Simulation summary

| formula | symmetry | system | functional | V/N [Å3/atom] | lab value |
|---|---|---|---|---|---|
| MoSnS2Te2 | Imm2, no. 44 | - | LAK | 30.6 | - |
| CSiO4 | Cmmm | - | PBEsol | 7.5 | - |
| CuFeI4 | Cm, no. 8 | (001) biaxial strain, ε = -4.5% | LDA | 26.0 | - |
| 3R-MoS2 | R3m, no. 160 | at 6 GPa | PBE+D3(BJ) | 15.8 | MoS2 (R3m) at ambient pressure: volume = 17.68 Å³/atom (diffraction) |
| MnSe2 | Pa-3, no. 205 | - | PBEsol | 16.3 | - |
| ScCuTe2 | P3m1, no. 156 | - | PBE | 26.4 | - |
| HfZrO4 | P2_1, no. 4 | (100) biaxial strain, ε = -1.6% | PET-OMAD-S (machine-learned potential) | 11.2 | - |
| Ag3In4 | I4/mmm, no. 139 | (001) biaxial strain, ε = +3% | LDA | 20.4 | - |
| MoV3O8 | Cm, no. 8 | at 9 GPa | LDA | 10.3 | - |
| SrCaS2 | R-3m, no. 166 | - | MACE-MPA-0 (machine-learned potential) | 25.6 | - |
| Pb3HfTi2O9 | P-3m1, no. 164 | - | MACE-MPA-0 (machine-learned potential) | 13.3 | - |
| rock-salt SnS | - | - | PBEsol | 23.6 | volume = 24.39 Å³/atom (diffraction) |
| CsAu3Se2 | P-3m1, no. 164 | - | PBEsol | 29.6 | volume = 29.64 Å³/atom (diffraction) |
| TeBr2 | P4_2/mnm, no. 136 | at 2 GPa | PET-OMAD-S+D3(BJ) (machine-learned potential) | 30.1 | - |
| PdNi2 | C2/c, no. 15 | - | PBEsol | 11.9 | - |
| C3Si | P3m1, no. 156 | - | PBEsol | 8.1 | - |